First-principles data

At the PET-MAD-S 1.6+D3(BJ) (machine-learned potential) level, ordered SnS$_{1.4}$Se$_{0.6}$ (#156) (P3m1 order with 20% unlike pairs) shows an atomic volume of 24 Å³ per atom.
According to PBE0, BN$_2$Sc (#156) has a calculated band-gap energy of 3.9 eV.
At the PBE level, ordered W$_{0.5}$Mo$_{0.5}$Sb (#187) shows a lattice parameter a of 3.571 Å, a lattice constant c of 7.255 Å, a ρ$_{calc}$ of 10.85 g/cm3, an average distance from each atom to its closest neighbor of 2.744 Å, a smallest first-neighbour distance of antimony of 2.743 Å and a longest Sb–X distance (X = first-shell neighbor) of 2.749 Å.
According to r2SCAN+D3(BJ), a 2D sheet of ordered In$_{0.75}$Ga$_{0.25}$Te (on the lattice of In3GaSe4) has a calculated band-gap energy of 1.2 eV.
According to PET-MAD-S 1.6 (machine-learned potential), InN$_4$Sc$_2$Y (#139) has a lowest q = 0 optical phonon frequency ν$_{opt}$ (minus sign if imaginary) of 161.8 cm-1.
According to HSE06, a 2D sheet of O$_2$PbSn (+1% uniaxial strain in its plane, at right angles to a shortest lattice vector) has an E$_{vac}$ − E$_{VBM}$ of 5.2 eV.
At the HSE06 level, Ga3PAs2 (P3m1) shows a calculated lowest direct band-gap energy E$_{dir}$ of 1.379 eV.
At the LDA (VWN) level, antiperovskite Fe$_3$NRh shows a magnetic moment of 1.6 Bohr magnetons per atom. Measurements on it find a saturation moment per atom of 1.66 μB (powder, saturation magnetisation).